DFT results

AlB4P5 [R3m]; AM05 (remark: doubtful: it includes the strain energy of another functional's geometry); enthalpy of formation: -0.27 eV atom⁻¹
hexagonal zirconium disulphide [P63mc]; BEEF-vdW (remark: without LO-TO splitting); highest-frequency Γ mode without LO–TO splitting: 336 1/cm; vs measured: ZrS2 (1T trigonal, P-3m1): highest zone-centre phonon = 334 cm⁻¹ (300 K, micro-Raman spectroscopy)
trigonal CMo2 [P-3m1], -0.75% biaxial strain parallel to (10-10); HSE06; electronic DOS in a window of about ±0.2 eV centered on the Fermi energy: 0.373 states/eV per atom; mean carrier speed at the Fermi energy: 7.809 10⁵ m/s; strain-induced change in total energy: 2.860 meV/atom; half-trace of the in-plane stress tensor (compression negative): -5.009 GPa
tetragonal CaPdAuAg [I-4m2]; HSE06 (remark: doubtful: it includes the strain energy of another functional's geometry); enthalpy of formation: -0.51 eV atom⁻¹